PET-OMAD-S (machine-learned potential) run on wurtzite InSb (space group P63mc) finished: V/N = 34.6 Å^3/atom [measured: InSb (F-43m): volume 34.12 Å³/atom (diffraction)]
AM05 run on CoNi(10-10) surface (space group R-3m), t_film = 5.6 Å finished: vacuum work function = 4.32 eV
PBE run on CuPt-ordered InGaSb2 (space group R3m), Si substituting for In, 1 in 7 (remark: doubtful) finished: ΔE_sub = 0.67 eV
PBEsol run on corundum-type Ti2O3 (space group R-3c), (0001) surface, 6.9 Å film finished: N(E) within ~0.2 eV of E_F = 1.219 states/eV per atom
PBE+D3(BJ) run on 3R-Nb2CS2 finished: lattice parameter along the a axis = 3.251 Å, unit cell dimension c = 24.98 Å [measured: a = 3.274, c = 25.465 Å (diffraction)]
PBEsol+U run on Cu2InAlO4 (space group P-6m2) finished: calculated largest energy gap near the Fermi level = 0.665 eV, calculated energy gap between occupied and unoccupied states = 0.665 eV
AM05 run on ilmenite-type LiTaO3(11-20) surface (space group R-3), t_film = 5.3 Å finished: ionization potential = 6.95 eV
PBEsol run on Cd2TiSnO6 (space group R3), neutral V_{Ti} defect, pure-element reservoirs, 40-atom supercell finished: E_f = 15.14 eV